Simulation summary

Compound	Space group	System	Theory	Remark	Result	lab value
MgMo9Zn7Al18Ge	P1	(100) surface	the study of adsorption in HSE06 (starting from r²SCAN's structures)	-	N adsorption energy (HSE06) -1.36 eV	-
Ca2Cu2Zn intermetallic	Immm, No. 71	(211) surface	GGA-PBEsol	-	surface energy γ 0.9 J/m²	-
Ba4P2S	Cc, No. 9	-	r²SCAN+rVV10	-	ΔH_f -1.6 eV per atom	-
HgSc2Se2S2(0001)	P-3m1, No. 164	-	r²SCAN+rVV10	-	surface energy γ 0.1 J/m²	-
Ni3Al2Si3	Pmmn	-	r²SCAN	-	shear modulus 89 GPa; Young's modulus E 228 GPa	-
Li2CaMgAl2N4	P21	-	r²SCAN	-	mean atomic volume 11 A^3/atom	-
Sr2Ca2Cu(PO4)3	I-4, No. 82	-	r²SCAN	-	ΔH_f -2.9 eV per atom	-
diindium pentatelluride (In2Te5)	I4/m, No. 87	-	r²SCAN+rVV10	-	mean atomic volume 35 A^3/atom	In2Te5 (C2/c): volume = 35.19 Å³/atom (diffraction)
stannite copper cadmium germanium sulfide	-	-	r²SCAN	-	mean atomic volume 20 A^3/atom	Cu2CdGeS4 (Pmn21): volume = 19.85 Å³/atom (diffraction)
barium bismuth selenide (Ba3Bi2Se6)	C2/m, No. 12	-	r²SCAN+rVV10	-	crystal density 5.99 g cm⁻³; E_compound − E_competing phases 50 meV/atom; cohesion energy 4.03 eV per atom	-
Ba20Ca20Mg18Al3P39	Cm, No. 8	-	LAK	-	mean atomic volume 27 A^3/atom	-
magnesium selenide (MgSe)	P4/nmm, No. 129	-	r²SCAN+rVV10	-	magnetic moment 0.0 μB/atom	-
Ta4W18SbP	P4mm, No. 99	-	r²SCAN	-	shear modulus 133 GPa; Young's modulus E 337 GPa	-
Mn2Sc3In2Ti4N8	P-3m1, No. 164	-	r²SCAN	-	ΔH_f -1.6 eV per atom	-
Sr2IrGa3 intermetallic	P-6m2, No. 187	(0001) surface	r²SCAN	on the Sr side of (0001), C next to Sr, H to Ir and Sr	dissociative adsorption barrier of gas-phase CH4 (r2SCAN) 0.87 eV; r2SCAN saddle-point energy for CH4 dissociation 0.87 eV; E_FS(CH4 dissociation, adjacent fragments, r²SCAN) -0.37 eV	-
barium niobium oxide (Ba2Nb4O7)	I4/mmm, No. 139	-	r²SCAN	-	shear modulus 86 GPa; Young's modulus E 220 GPa	-
calcium cadmium oxide (Ca2CdO3)	Fddd, No. 70	-	r²SCAN	-	calculated energy gap 3.1 eV	-
thallium tantalum oxide (Tl2Ta4O11)	R-3c, No. 167	-	HSE06	-	calculated energy gap 3.2 eV	-
hafnium zirconium nitride (HfZr3N2)	P-3m1, No. 164	interstitial helium (He_{i})	r²SCAN	-	single-atom helium binding energy in the host -2.21 eV; volume change on inserting one He atom 4.8 Å^3; net cell magnetic moment change ΔM for one added He atom -4.03 μ_B	-
ReAl2Si	P42/mnm	-	r²SCAN+rVV10	-	B_0 142 GPa	-
CsRb(SH)(SeH)	P21/m, No. 11	-	HSE06	-	calculated minimum vertical gap between the valence and conduction bands 3.90 eV; calculated energy gap including spin-orbit interaction 3.83 eV	-
titanium tungsten carbide (TiW4C5)	P63/mmc, No. 194	(10-10) surface	r²SCAN	-	surface energy γ 3.5 J/m²	-
MoPt2 intermetallic	Immm, No. 71	-	r²SCAN	-	mean E_vac for a set of vacancies 1.91 eV	-
praseodymium iridium telluride (Pr3IrTe4)	Cc, No. 9	-	r²SCAN+rVV10	4f levels left out	calculated energy gap 0.6 eV	-
SbO(AsO4)	P212121, No. 19	-	r²SCAN+rVV10	or more	highest hole effective mass in any crystal direction 50 m₀	-
barium scandium telluride (BaSc6Te8)	P2/m, No. 10	-	r²SCAN	-	mean atomic volume 30 A^3/atom	-
titanium vanadium carbide (Ti2VC3)	P63/mmc, No. 194	-	r²SCAN	-	mean atomic volume 10 A^3/atom	-
gadolinium indium selenide (GdIn7Se20)	P1, No. 1	-	r²SCAN+rVV10	-	mean atomic volume 28 A^3/atom	-
strontium titanium oxide (SrTi2O5)	Pbam, No. 55	-	r²SCAN	-	magnetic moment 0.0 μB/atom	-
scandium oxyfluoride (ScOF)	R-3m, No. 166	(0001) surface	r²SCAN+rVV10	-	IP 7.8 eV	-
ThCr2Si2-type LaIr2Si2(105)	-	-	r²SCAN+rVV10	-	surface energy γ 1.9 J/m²	-
olivine-type Mg2SiSe4	-	-	r²SCAN+rVV10	-	B_0 51 GPa	-